{"compound": "Ba₂Ru₃O₁₀(001) surface", "space_group": "C2/m", "method": "r2SCAN", "adsorption energy of H by r2SCAN [eV]": -1.684}
{"compound": "Li₄Ca₃P₄", "space_group": "Immm", "method": "HSE06", "theoretical least direct gap [eV]": 0.80, "density [g/cm³]": 2.32, "energy above competing phases [meV/atom]": -1}
{"compound": "In₂GeTe", "space_group": "I4̄2d", "method": "the Wannier-Mott model (on r2SCAN's masses and permittivity)", "remark": "by the Wannier-Mott model", "theoretical binding energy of the exciton that the optical gap counts [eV]": 0.00}
{"compound": "Sr₂Y₂Hf₂O₉", "space_group": "P3̄c1", "system": "site: Sr", "method": "PBEsol ΔSCF, scaled to measurement", "estimated energy of Ce³⁺'s lowest 4f-5d absorption [eV]": 2.84}
{"compound": "Cs₂Zn₃S₄", "space_group": "Ibam", "experimental value": "density = 4.22 g/cm³ (Cs2Mn3S4 type, directly measured density)", "method": "r2SCAN+rVV10", "density [g/cm³]": 4.34, "energy above competing phases [meV/atom]": -40, "cohesive energy [eV/atom]": 3.29}
{"compound": "OII-hafnium oxide(101) surface", "method": "r2SCAN", "surface energy [J/m²]": 1.42}
{"compound": "zinc-blende cadmium telluride", "space_group": "F4̄3m", "method": "derived from HSE06, and from the study of doping limits (r2SCAN, against HSE06's band edges)", "span between the two doping limits [eV]": 2.19}
{"compound": "monazite-type bismuth arsenate(011) surface", "method": "r2SCAN", "surface energy [J/m²]": 0.43}
{"compound": "Ca₃AuSn₃", "space_group": "Imm2", "system": "neutral Sn vacancy, Sn-rich", "method": "r2SCAN", "formation energy [eV]": 1.11}
{"compound": "Sr₃PbV₁₂O₃₂", "space_group": "C2/m", "method": "r2SCAN+U", "shear modulus [GPa]": 36, "Young's modulus [GPa]": 90}
{"compound": "AgTe₅", "space_group": "Cmcm", "method": "r2SCAN+rVV10", "shear modulus [GPa]": 13, "Young's modulus [GPa]": 36}
{"compound": "Ag₂MgSiO₄", "space_group": "I4̄", "method": "HSE06 with spin-orbit coupling where it matters, at 300 K", "density-of-states mass of the electrons in HSE06 [mₑ]": 0.40}
{"compound": "Cu₂InAlSe₂S₂", "space_group": "P1", "method": "HSE06 with spin-orbit coupling", "theoretical band gap [eV]": 1.77}
{"compound": "CoP", "space_group": "Pnma", "method": "r2SCAN", "magnetic moment [μB per atom]": 0.14}
{"compound": "CaIrO₄", "space_group": "P2₁", "method": "r2SCAN", "theoretical band gap [eV]": 0.00}
{"compound": "copper(111) surface", "space_group": "Fm3̄m", "method": "the study of adsorption in HSE06+D4 (starting from r2SCAN+rVV10's structures)", "adsorption energy of H by HSE06+D4 [eV]": -0.35, "adsorption energy of Cl by HSE06+D4 [eV]": -1.36, "adsorption energy of H less that of Cl by HSE06+D4 [eV]": 1.01}
{"compound": "Mo2SbS2", "space_group": "P21/m", "method": "PBEsol", "shear modulus [GPa]": 57, "Young's modulus [GPa]": 140}
{"compound": "Cu8Ag", "space_group": "I4/mmm", "method": "r2SCAN", "density [g/cm³]": 9.39, "energy above competing phases [meV/atom]": 52, "cohesive energy [eV/atom]": 3.73, "states at Fermi level [per eV per atom]": 0.29}
{"compound": "Ba₅Nb₅O₁₇", "space_group": "Immm", "system": "neutral O vacancy, O-rich", "method": "r2SCAN", "formation energy [eV]": 4.99}
{"compound": "RbSr2Nb3O10", "space_group": "P4/mmm", "method": "HSE06", "theoretical least direct gap [eV]": 3.35}
{"compound": "YPt₂Al", "space_group": "P6₃/mmc", "method": "r2SCAN", "shear modulus [GPa]": 50, "Young's modulus [GPa]": 134}
{"compound": "Tm₃RhGe₂", "space_group": "Pnma", "method": "r2SCAN", "elongation of the equilibrium shape": 1.08, "flatness of the equilibrium shape": 1.118, "share of the equilibrium shape on its main form of face [%]": 37, "mean surface energy of the equilibrium shape [J/m²]": 1.26, "formation energy of a 5 nm particle [eV per atom]": -0.778, "sphericity of the equilibrium shape": 0.93}
{"compound": "Pt₄Cu₃Si", "space_group": "I4/mmm", "method": "r2SCAN", "bulk modulus [GPa]": 221}
{"compound": "Ta6TeSe2", "space_group": "C2/m", "method": "r2SCAN+D4", "density [g/cm³]": 12.44, "energy above competing phases [meV/atom]": 8, "states at Fermi level [per eV per atom]": 0.67}
{"compound": "BiMgSe₂I(201) surface", "space_group": "C2/m", "method": "r2SCAN", "surface energy [J/m²]": 0.27}
{"compound": "TaFeSi₂(110) surface", "space_group": "Immm", "system": "slab: large", "method": "RPBE", "adsorption energy of CO by RPBE [eV]": -2.09}
{"compound": "Ba₈AlRh₇F₄₀", "space_group": "P1̄", "method": "r2SCAN", "magnetic moment [μB per atom]": 0.00}
{"compound": "Pb₅Bi₄(010) surface", "space_group": "P2₁/m", "method": "r2SCAN+rVV10", "surface energy [J/m²]": 0.40}
{"compound": "wurtzite cadmium sulfide", "space_group": "P6₃mc", "experimental value": "band gap = 2.42 eV", "method": "DD-RSH-CAM with spin-orbit coupling", "theoretical band gap [eV]": 2.79}
{"compound": "TiTaN(110) surface", "space_group": "P2/m", "method": "r2SCAN", "surface energy [J/m²]": 2.53}
{"compound": "ZnNi4O5", "space_group": "C2/m", "method": "r2SCAN+U", "volume [Å³ per atom]": 9.3}
{"compound": "Fe₅CoAl₆(201̄) surface", "space_group": "P2/m", "method": "r2SCAN", "surface energy [J/m²]": 1.88}